Calculated properties

* La3P2S (space group Immm): r²SCAN+rVV10 volume 26.8 Å³ per atom
* IrNiHf$_{4}$ (space group I422, tetragonal): r2SCAN volume 18.7 Å³ per atom
* ZrLiSb (space group P4/nmm, tetragonal): r²SCAN+D4 volume 20.1 Å³ per atom
* Au$_{4}$SO$_{4}$Te (space group P2$_{1}$3, cubic): r2SCAN volume 16.7 Å³ per atom
* boron nitride (BN) (space group Fmm2, orthorhombic): r²SCAN+rVV10 volume 8.9 Å³ per atom; vs experiment: BN (F-43m): volume = 5.91 Å³/atom (diffraction)
* Gd3ONSe2 (space group C2/m): r2SCAN volume 21.4 Å³ per atom
* ZnCd$_{2}$Se$_{3}$ (space group Imm2, orthorhombic): r²SCAN+rVV10 volume 26.3 Å³ per atom
* MgCa$_{3}$Se$_{4}$ (space group Cmmm, orthorhombic): r²SCAN+rVV10 volume 24.4 Å³ per atom
* LaYO$_{4}$ (space group P2$_{1}$/m, monoclinic): r²SCAN0 volume 16.2 Å³ per atom
* V$_{2}$TiO$_{7}$ (space group Pa-3, cubic): r²SCAN+U volume 15.8 Å³ per atom
* Ga$_{2}$Zn$_{3}$O$_{6}$ (space group R3m, rhombohedral): r2SCAN volume 11.1 Å³ per atom
* HgCu$_{2}$Nd$_{2}$ (space group P4/mbm, tetragonal): r2SCAN volume 22.5 Å³ per atom